First-principles data

Task: estimate the GW (G0W0 from PBE) result for half-Heusler GeNiTi (F$\bar{4}$3m, #216).
Answer: calculated electronic band gap 0.97 eV

Task: estimate the DFT (PBE) result for rock-salt SbSn.
Answer: calculated electronic band gap 0.00 eV
When SbSn (alloy, R-3m) is measured, the band gap is 0 eV (metallic, no gap).

Q: What does AM05 give for M'-O$_{4}$TaY?
A: The calculated electronic band gap is 3.95 eV.
Experiment gives it an optical gap of 5.1 eV (at an unstated temperature, from absorption and luminescence, on a powder).

Task: estimate the revPBE+D3(BJ) result for AlBaHSi (P3m1, #156) (uniaxial [0001] strain of -2.4%).
Answer: calculated electronic band gap 0.68 eV

Q: What does GW (G0W0 from PBEsol) give for InN$_{2}$Sc (P$\bar{4}$m2, #115)?
A: The calculated electronic band gap is 2.13 eV.

Task: estimate the HSE06@PBE result for AlGaN$_{2}$ (P3m1, #156) ((0001) plane strained biaxially by -1.2%).
Answer: calculated electronic band gap 4.27 eV

Task: estimate the DFT (PBEsol) result for NaCl-type CaSe (1 GPa).
Answer: calculated electronic band gap 1.82 eV
Experimentally, CaSe (NaCl type, Fm-3m) at ambient pressure has a band gap of 3.85 eV (single crystal, 2 K, indirect, X conduction band to Gamma valence band).

Task: estimate the DFT (PBE) result for rutile O$_{2}$Sn (P4$_{2}$/mnm, #136) ((001) biaxial strain, ε$_{∥}$ = -3%, ε$_{⊥}$ = 0).
Answer: calculated electronic band gap 1.21 eV
Experiment gives unstrained O2Sn (rutile, P42/mnm) a band gap of 3.8 eV (powder, UV-vis-NIR diffuse reflectance).